Simulation summary

As measured, Co (Fm-3m) has a Young's modulus of 199.7 GPa (β (fcc), 298 K), a C11 of 225 GPa (298 K), a C12 of 160 GPa (298 K) and a C44 of 92 GPa (298 K). As measured, Co (P63/mmc) has a shear modulus of 75 GPa. Within EAM (force field), fcc Co is found to have a GH of 59.59 GPa, a VRH Young's modulus of 160.6 GPa, an elastic constant C11 of 212.2 GPa, an elastic constant C12 of 156.4 GPa and an elastic constant C44 of 98.43 GPa.
Within GLLB-SC, SnGe3O8 (Immm, #71) is found to have an average electron effective mass of 0.26 m_0.